Calculated properties

At the PBE level, K₂VSe₃ [Cmc2₁] shows a mean atomic volume of 30 A^3/atom. According to r²SCAN+U, NaCo₄F₁₀ [C2/c] has a maximum atomic magnetic moment μ_max of 3.12 μB, a net magnetization of 0.46 T and an energetic preference for ferromagnetism over the lowest-lying alternative ordering of -24 meV per magnetic atom. At the PBE level, LiAsF₆ [Fm3̄m] shows a B0 of 29 GPa. At the r2SCAN level, Na₂Pb₂Ge₂O₇ [P3̄] shows a mean atomic volume of 15 A^3/atom. According to PBE, Ho3Pd4Si4 [Immm] (remark: 4f moments left out) has a total magnetic moment per atom of 0.0 μB/atom. At the PBE level, LiMg₂PtIn₂ [F222] shows a heat of formation of -0.4 eV atom⁻¹. According to r2SCAN, LaMn₆SiO₁₂ [R3̄] has a heat of formation of -2.4 eV atom⁻¹. According to PBE, NaV₂O₄ [C2/m] has a mean atomic volume of 12 A^3/atom. In the lab, NaV2O4 (C2/c) shows a volume of 11.58 Å³/atom (293 K, diffraction).